Computed values

Q: What does r2SCAN give for Ga2 Ni9 Ru1 (space group P4/mmm)?
A: The magnetic moment is 0.5 μB/atom.

Q: What does r2SCAN give for Na4U3TiN8 (space group C2)?
A: The distance to the next valence band of its spin is 0.00 eV.

Task: estimate the r2SCAN result for B3 C4 Y4 (space group P-1).
Answer: resistivity times mean free path along worst axis 78.5 ×10⁻¹⁶ Ω m²

Q: What does r2SCAN shifted to the HSE06 gap give for Ca1 Ge1 Sr1 (space group Pnma)?
A: The refractive index at long wavelengths is 3.54, the electronic permittivity is 12.5, the refractive index at 589 nm is 4.33, the birefringence at long wavelengths is 0.023, the birefringence at 589 nm is 0.627 and the onset of direct absorption at 1 per μm is 0.91 eV.

Task: estimate the r2SCAN result for Ge1 Pt1 Si1 (space group P2₁/c).
Answer: wavelength (dip in reflectance) 470 nm and reflectance (dip in reflectance) 41 %

Q: What does r2SCAN+rVV10 give for Ag5 Se2 Te2 (space group C2/m)?
A: The absorption of a small sphere in water (400 to 700 nm) is 13 μm²/μm³ and the absorption of a small sphere in water (700 to 1350 nm) is 8.5 μm²/μm³.

Task: estimate the r2SCAN+rVV10 result for As1 Au1 Cl6 Fr2 (space group Fm-3m).
Answer: volume 28 Å³/atom

Task: estimate the HSE06 result for BaMo3(BO3)4 (space group C2).
Answer: sizes of the largest moments within atomic spheres (Mo) 1.66 μB

Q: What does r2SCAN+rVV10 give for Bi1 La5 Sb4 (space group R-3m) (remark: metallic, and in good metals electrons carry most of the heat)?
A: The bulk over shear modulus is 1.72, the longitudinal sound speed is 3.90 km/s, the transverse sound speed is 2.23 km/s, the mean sound speed is 2.48 km/s, the Debye temperature is 225 K and the minimum lattice thermal conductivity is 0.43 W/(m K).

Q: What does r2SCAN+rVV10 give for cubic perovskite CsCdBr₃?
A: The volume is 33 Å³/atom.
Experimentally, it has a volume of 30.28 Å³/atom (diffraction).

Task: estimate the HSE06 result for Sc6TeO12 (space group R-3).
Answer: computed least direct gap 5.41 eV, computed band gap with spin-orbit coupling 5.41 eV and computed least direct gap with spin-orbit coupling 5.41 eV

Task: estimate the r2SCAN result for Ba5 Ir2 (space group C2/c).
Answer: formation energy -0.2 eV/atom

Task: estimate the r2SCAN result for Ca3 Rh1 Sr1 (space group Pm).
Answer: electrons per atom (filled shells, Rh 4d) 9.1 and band centre from the Fermi level (filled shells, Rh 4d) -1.72 eV

Q: What does r2SCAN give for Ni4 Sn1 Y1 (space group F-43m) (remark: metallic, and in good metals electrons carry most of the heat)?
A: The bulk over shear modulus is 3.05, the longitudinal sound speed is 5.00 km/s, the transverse sound speed is 2.39 km/s, the mean sound speed is 2.68 km/s, the Debye temperature is 330 K and the minimum lattice thermal conductivity is 0.92 W/(m K).

Q: What does r2SCAN give for La (space group P6/mmm)?
A: The plasma frequency is 4.39 eV, the rms Fermi velocity is 4.46 ×10⁵ m/s, the resistivity times mean free path is 12.1 ×10⁻¹⁶ Ω m², the lowest plasma frequency is 3.81 eV, the highest plasma frequency is 5.37 eV and the resistivity times mean free path along best axis is 8.77 ×10⁻¹⁶ Ω m².

Q: What does r2SCAN give for Ge1 Sn5 Y8 (space group I-4)?
A: The elastic constant (C16) is -3.0 GPa.

Q: What does r2SCAN give for As2 Fe1 Sc6 (space group P-62m)?
A: The log moment slope with log volume is 1.87 and the hydrostatic bulk modulus is 81.0 GPa.

Task: estimate the r2SCAN+rVV10 result for Ce1 K2 Se4 Tl1 (space group P2/m).
Answer: volume 30 Å³/atom

Q: What does r2SCAN+rVV10 give for Ba1 Sb3 Zn3 (space group R-3)?
A: The interband ε2 (0.5 eV) is 22, the interband ε2 (0.75 eV) is 16, the interband ε2 (1 eV) is 14, the interband ε2 (1.25 eV) is 6.3, the interband ε2 (1.5 eV) is 5.2 and the interband ε2 (2 eV) is 6.0.

Q: What does r2SCAN+U give for LiCuNpO4 (space group Imma)?
A: The magnetisation is 0.13 T and the spin polarisation at Fermi level is 93 %.

Task: estimate the r2SCAN result for Ag1 F6 Ir1 Zn1 (space group P-31c).
Answer: hydrostatic bulk modulus 47.4 GPa

Task: estimate the r2SCAN+rVV10 result for Ba1 Cl6 Pu1 (space group R-3).
Answer: electron mass (along c) 23 m_e

Task: estimate the r2SCAN result for ScRh2Zn (space group P4/mmm).
Answer: elastic constant (C11) 250 GPa, elastic constant (C12) 117 GPa, elastic constant (C13) 138 GPa, elastic constant (C33) 231 GPa, elastic constant (C44) 80.8 GPa and elastic constant (C66) 74.7 GPa

Q: What does r2SCAN+rVV10 give for Ca3AlP3 (space group P-1)?
A: The hole mass (at 4° from the normal to the ac plane) is 0.34 m_e, the hole mass (at 9° from c) is 1.9 m_e and the hole mass (at 9° from the normal to the bc plane) is 6.5 m_e.

Q: What does r2SCAN+U give for K2 O7 Pa1 V2 (space group C2/m)?
A: The site moments (Pa) is 0.11 μB and the site moments (V) is 1.06 μB.

Task: estimate the r2SCAN+U result for Ac3 Np1 O7 (space group Cmcm).
Answer: formation energy -3.7 eV/atom

Task: estimate the r2SCAN+rVV10 result for As4 Ca5 (space group Cmce).
Answer: nearest neighbours (As–As) 2.51 Å and nearest neighbours (Ca–As) 2.94 Å

Q: What does r2SCAN give for Cu1 In6 Rh5 (space group P2/m)?
A: The colour CIELAB (L*) is 74, the colour CIELAB (a*) is 2, the colour CIELAB (b*) is 7 and the colour CIELAB (C*) is 7.

Task: estimate the HSE06 result for As1 Ba2 In1 Se5 (space group Cmc2₁).
Answer: computed least direct gap 2.06 eV and computed band gap with spin-orbit coupling 1.61 eV

Q: What does r2SCAN give for Au2 Pd1 Ti2 (space group Cmcm)?
A: The states at the Fermi level is 0.55 per eV per atom.

Q: What does HSE06 give for Ge1 Ir2 La1 P1 (space group P4/nmm)?
A: The computed band gap is 0.0 eV.

Q: What does r2SCAN give for Ca1 In5 Ni2 (space group Immm)?
A: The formation energy is -0.3 eV/atom.